Computed values

With PBEsol, we obtain for NaCsGeBr6 in F-43m a bulk elastic modulus of 14 GPa.

With PBE, we obtain for rutile FeF2 a mass density of 4.168 g cm⁻³, a mean distance to the closest neighbouring atom of 1.997 Å, a lattice parameter a of 4.725 Å, a length of lattice vector c of 3.349 Å and an average distance from the Fe site to its 6 nearest neighbors of 2.097 Å. In experiments on FeF2 (P42/mnm), the density is 4.28 g/cm³ (rutile) and a = 4.694, c = 3.31 Å (rutile).

With PBEsol, we obtain for ordered Ba0.5Sr0.5TiO3 in Pm (+2.4% (100) biaxial strain, out-of-plane dimension fixed) a strain energy per atom of 12.91 meV/atom and an average in-plane stress (tensile positive) of 6.867 GPa.

Calculations on MoSeTe in P63mc with r2SCAN+rVV10 yield a hole conductivity effective mass (directional harmonic mean) of 1.089 m0, a Hill shear modulus of 32.80 GPa, an aggregate Young's modulus Y (VRH) of 79.29 GPa, an elastic stiffness constant C11 of 154.9 GPa and an elastic stiffness constant C12 of 37.29 GPa.

With HSEsol, we obtain for ordered Zr0.5Ti0.5O2 in Pmn21 (under biaxial strain of -1.5% in the (001) plane) a calculated bandgap energy of 3.63 eV. Experimentally, unstrained Zr0.5Ti0.5O2 (alloy, Pbcn) has a band gap of 3.65 eV (diffuse reflectance at room temperature).

Calculations on Mg3SeTe2 in C222 with LDA (remark: doubtful: it includes the strain energy of another functional's geometry) yield an enthalpy of formation of -0.88 eV per atom.

With PBEsol, we obtain for CaBGeN in P4/nmm an enthalpy of formation of -0.56 eV per atom.

Calculations on W2NbGe2Si4 in C2/m with WC (remark: doubtful: it includes the strain energy of another functional's geometry) yield an enthalpy of formation of -0.34 eV per atom.

Calculations on a 2D form of ordered GeS0.5Se0.5 (uniaxial ε = +2% along the shortest lattice translation) with CHGNet 0.3.0 (machine-learned potential) (remark: doubtful: it relaxed to a cell whose proportions differ from the given one's by over 8%) yield a strain energy per atom of 1.184 meV/atom and a uniaxial membrane stress (negative in compression) of 0.456 N/m.

With PBEsol, we obtain for BaTi2SnO6 in P4/mmm (remark: doubtful) a CBM effective mass of 0.61 m0.

With AM05, we obtain for ordered Mo0.5W0.5N in Imm2 a mean density of states in a window of roughly ±0.2 eV centred on EF of 0.502 states/eV per atom and an average Fermi velocity of 6.104 10⁵ m/s.

With MACE-MPA-0 (machine-learned potential), we obtain for Hf2Zr3O10 in I4/mmm an elastic stiffness constant C44 of 44.11 GPa, a ν_VRH of 0.331, a polycrystalline P-wave velocity of 6.768 km s⁻¹, a transverse elastic wave velocity in the polycrystal of 3.401 km s⁻¹ and a θD from elastic constants of 507.2 K.